SevenNet-0 (machine-learned potential) gives Hf6C5N (P-3m1, no. 164) a formation energy of -1.16 eV atom⁻¹.

GGA-PBE gives L12 NbZn3 a density of states N(E) averaged over approximately E_F ± 0.2 eV of 0.341 states/eV per atom, a mean Fermi velocity ⟨v_F⟩ of 5.538 10⁵ m/s, an isotropic shear modulus μ (Hill approximation) of 87.07 GPa, an E_Hill of 216.1 GPa, a second-order elastic constant C11 of 221.1 GPa and a second-order elastic constant C12 of 97.91 GPa.

GFN1-xTB (tight binding) gives In2Ga2N3As (Pmm2, no. 25) (+1.5% equibiaxial strain in (100), other strain components zero) a ΔE vs. the undeformed cell of 4.121 meV per atom and a mean biaxial stress (tension positive) of 2.529 GPa.

r²SCAN predicts that a sheet of HfW2S3Se3 (biaxial strain ε_∥ = +1.5%) has a calculated band-gap energy of 0.39 eV.

HSE06 predicts that Zn4S3O (P3m1) (-2% biaxial strain in the (0001) plane) has a calculated band-gap energy of 1.81 eV.

LDA gives NbTiSi4 (C2/m) an average volume per atom of 14.1 Å3/atom.

PET-OMat-S (machine-learned potential) gives full-Heusler Rh2MnSi an average volume per atom of 13.3 Å3/atom.

rev-vdW-DF2 predicts that PbHfCO (P3m1, no. 156) (P = 6 GPa) has an average volume per atom of 17.4 Å3/atom.

GGA-PBE predicts that Ga4Al2P3As3 (Cm) has a formation energy of -0.43 eV atom⁻¹.

RPBE predicts that InNaO (P4/mmm, no. 123) has an average volume per atom of 18.7 Å3/atom.

PET-OMat-S (machine-learned potential) predicts that HfWMo2N4 (P2/m, no. 10) ([010]–[100] shear strain: +4.5%) has a ΔE vs. the undeformed cell of 9.466 meV per atom and a stress in shear of 6.501 GPa.

GGA-PBEsol gives half-Heusler LiCdP a harmonic mean of the directional hole effective masses of 0.150 m_0.

rev-vdW-DF2 gives Mo2SSe3 (Imm2) (+2% biaxial strain in the (010) plane) a harmonic mean of the directional hole effective masses of 0.814 m_0, a ΔE vs. the undeformed cell of 10.34 meV per atom and a mean biaxial stress (tension positive) of 4.195 GPa.

r²SCAN gives TiTaC2 (P4/mmm) (+2% uniaxial strain along [100]) (remark: without LO-TO splitting) a highest optical phonon frequency at Γ of 627 1/cm.

SevenNet-0 (machine-learned potential) predicts that ordered Hf0.5Zr0.5O2 (Pc, no. 7) (uniaxial strain ε = -0.8% along [001]) has a ΔE vs. the undeformed cell of 0.613 meV per atom and a uniaxial stress (tension positive) of -2.137 GPa.

HSE06@PBE predicts that ordered InGa0.5Al0.5O3 (Cm, no. 8) has a calculated band-gap energy of 3.42 eV.

PET-OMat-S (machine-learned potential) predicts that Ga3Al3As5Sb (P3m1) (remark: without LO-TO splitting) has a highest optical phonon frequency at Γ of 363 1/cm.

GGA-PBEsol gives PbBiSbTe4 (I-4m2, no. 119) an average volume per atom of 34.6 Å3/atom.

GGA-PBE predicts that Sn2PbSi (Pmm2, no. 25) (under biaxial strain of +1.5% in the (001) plane) has an average volume per atom of 34.4 Å3/atom.

HSE06 gives ordered Si0.5Sn0.5 (P6_3mc, no. 186) (under biaxial strain of -0.5% in the (0001) plane) a calculated minimum direct band gap of 0.788 eV.

In experiments on WSSe (P3m1), the optical gap is 1.84 eV (film, 1 layer, photoluminescence band centre). PBE+D3(BJ) predicts that WSSe (P-3m1, no. 164) (+2.4% equibiaxial strain in (0001), other strain components zero) has a calculated band-gap energy of 0.75 eV.

Measurements on In0.5Ga0.5Sb (alloy, F-43m) at ambient pressure find a band gap of 0.34 eV. PBEsol0 gives ordered In0.5Ga0.5Sb (P3m1, no. 156) (P = 1 GPa) a calculated band-gap energy of 0.00 eV.

GGA-PBE gives IrRh2Co9 (P-62m, no. 189) an average volume per atom of 12.0 Å3/atom.

RPBE predicts that Ta2Nb2C2TeS (Pmm2) (+1% uniaxial strain along [010]) has a density of states N(E) averaged over approximately E_F ± 0.2 eV of 0.431 states/eV per atom and a uniaxial stress (tension positive) of 2.835 GPa.